formula & symmetry & functional & remark & highest-frequency Γ mode without LO–TO splitting [cm^-1] & measured \\
\hline
NiSi & Pmmn & DFT-PBEsol & without LO-TO splitting & 418 & NiSi (Pnma): highest zone-centre phonon = 398 cm⁻¹ (film, Raman scattering at room temperature) \\